DFT results

| Formula | Symmetry | Case | measured | Functional | Remark | Result |
|---|---|---|---|---|---|---|
| Au3Cu | Pm-3m | -4.5% uniaxial strain along [111] | unstrained Au3Cu (Pm-3m): volume 17.07 Å³/atom (diffraction) | r2SCAN+D3(BJ) | - | atomic volume 16 Å^3/atom |
| La2RhTe | R-3m | - | - | PET-OMat-S (machine-learned potential) | - | heat of formation -1.1 eV atom⁻¹ |
| Ba2SrO3 | Cmcm | at 3 GPa | - | DFT-r2SCAN | - | lowest Γ-point phonon frequency excluding acoustic modes (imaginary reported as negative) 92.31 1/cm; relative permittivity εr (electronic contribution, averaged over directions) 4.091; isotropically averaged refractive index n(λ → ∞) 2.022 |
| Cs₂F₆RbRh | R3̄, rhombohedral | - | - | DFT-PBEsol | - | ΘD (elastic) 162.9 K |
| ordered Ba₀.₅Ca₀.₅Si₂ | C222₁, orthorhombic | - | - | DFT-r2SCAN | - | DOS within ~0.4 eV of EF 0.170 states/eV per atom; max. Γ phonon freq. (computed cell) 424.9 1/cm; mixing energy relative to BaSi₂ and CaSi₂ in the P4332 structure 11.47 meV atom⁻¹ |
| Co₂Ga₃Ni | P4/mmm, tetragonal | - | - | DFT-PBEsol | without LO-TO splitting | highest-frequency Γ mode without LO–TO splitting 250 1/cm |
| Au₃RbSi | R3m, rhombohedral | - | - | DFT-PBEsol | - | atomic volume 23 Å^3/atom |
| hexagonal O₃Y₂ | P3̄m1, trigonal | +0.75% axial strain in the [11̄00] direction | unstrained O3Y2 (bixbyite, Ia-3): band gap 5.5 eV | DFT-HSE06 | - | computed Eg (direct) 5.943 eV |
| Al₅P₃Se₃ | Pmm2, orthorhombic | - | - | DFT-PBEsol | doubtful | relative permittivity εr (electronic contribution, averaged over directions) 7.352; Tr(κL)/3 at room temperature 10.69 W/(m K); lattice thermal conductivity (κxx + κyy + κzz)/3 at room temperature with one isotope per element 11.21 W/(m K); isotropically averaged refractive index n(λ → ∞) 2.712 |
| MoCu2Al | P63/mmc | - | - | r2SCAN+D3(BJ)-ATM | - | atomic volume 14 Å^3/atom |
| Al₇Co | Fm3̄m, cubic | at the lattice parameters of CoPd₇ | - | DFT-PBEsol | - | average nearest-neighbor distance 2.717 Å; average distance from the Al site to its 12 nearest neighbors 2.717 Å |
| LuO₄W | P2/c, monoclinic | at a pressure of 15 GPa | - | HSEsol | doubtful: the run may have ended in a false, metastable or unconverged electronic or spin state | DOS within ~0.4 eV of EF 0.218 states/eV per atom |
| Ag₃Te₈Y₃Zr | R3̄m, rhombohedral | - | - | DFT-HSE06 | - | computed Eg (direct) 1.230 eV |
| Al₆NbZr | Cmmm, orthorhombic | - | - | MACE-MPA-0 (machine-learned potential) | - | bulk modulus B 132 GPa |
| AuBTi | P3̄m1, trigonal | - | - | DFT-PBEsol | - | atomic volume 13 Å^3/atom |
| F₈Pb₂Sn | C2/m, monoclinic | - | - | MS-B86bl | - | heat of formation -2.3 eV atom⁻¹ |
| ordered In₀.₆Ga₀.₄P₀.₈As₀.₂ | Imm2, orthorhombic | biaxial ε∥ = -0.5%, (001) plane | - | DFT-r2SCAN | - | strain-induced change in total energy 0.405 meV atom⁻¹; mean in-plane normal stress in the tension-positive convention -0.545 GPa |
| PRbSn | R3m, rhombohedral | - | - | WC | - | directionally averaged hole effective mass (harmonic mean) 0.256 m_0 |
| P₂ScY₂Zr | Immm, orthorhombic | biaxially strained by +1.6% in the (001) plane, cell otherwise fixed | - | DFT-HSE06 | - | lowest Γ-point phonon frequency excluding acoustic modes (imaginary reported as negative) 122.6 1/cm |
| K₃O₄V | I4̄2m, tetragonal | - | - | r2SCANh | - | computed Eg (direct) 5.054 eV |
| Cd₄Hg₂S₃Se₂Te | C2, monoclinic | - | - | DFT-PBEsol | - | lattice parameter a 6.047 Å; cell parameter along the b axis 18.03 Å; c 6.047 Å; crystal density 6.209 g cm⁻³; average nearest-neighbor distance 2.574 Å; interaxial angle β in the conventional cell 90.01 deg |
| BiBr₃Cl₃HgRb | P1, triclinic | - | - | LAK | - | average electron effective mass 0.84 m_0 |
| ordered BeBr₁.₅I₀.₂₅Cl₀.₂₅ | P1, triclinic | - | - | HSE06+D3 | - | max. Γ phonon freq. (computed cell) 626.4 1/cm; mixing energy relative to Be₂Br₃I and Be₂Br₃Cl in the Cm structure 1.924 meV atom⁻¹ |
| 1T-Se₂Ti | - | +3.6% axial strain in the [112̄0] direction | - | rVV10 | - | DOS within ~0.2 eV of EF 0.342 states/eV per atom; avg. Fermi velocity vF 3.001 10⁵ m/s; strain-induced change in total energy 8.434 meV atom⁻¹; σ (uniaxial, tension positive) 3.257 GPa |
| IrSb | P63/mmc | - | - | LAK | - | atomic volume 20 Å^3/atom |
| Ta2Pd | Fmmm | - | - | DFT-HSE06 | - | DOS within ~0.2 eV of EF 0.690 states/eV per atom; avg. Fermi velocity vF 5.080 10⁵ m/s |
| BeCs₄P₂ | R3̄m, rhombohedral | - | - | DFT-HSE06 | - | bulk modulus B 15 GPa |
| ordered Mg₀.₂Zn₀.₈Se₀.₂Te₀.₈ | Imm2, orthorhombic | +2.4% axial strain in the [001] direction | - | DFT-r2SCAN | - | static dielectric constant ε0 10 |
| MgSiP2 | Pna21 | - | - | DFT-HSE06 | - | lowest Γ-point phonon frequency excluding acoustic modes (imaginary reported as negative) 97.74 1/cm |
| C₂NTi₃ | P3̄m1, trigonal | - | - | GFN1-xTB (tight binding) | without LO-TO splitting | highest-frequency Γ mode without LO–TO splitting 558 1/cm |
| LuZr3N4 | Cmmm | - | - | DFT-PBEsol | - | lowest Γ-point phonon frequency excluding acoustic modes (imaginary reported as negative) 141.0 1/cm; dimensionless electron–phonon coupling λel-ph 0.567; electron mean free path at room temperature 6.778 nm |
| ordered Ba₀.₅Sr₀.₅Te | R3̄m, rhombohedral | ε = +3% along [112̄0], all other strain components zero | - | DFT-PBEsol | without LO-TO splitting | highest-frequency Γ mode without LO–TO splitting 129 1/cm |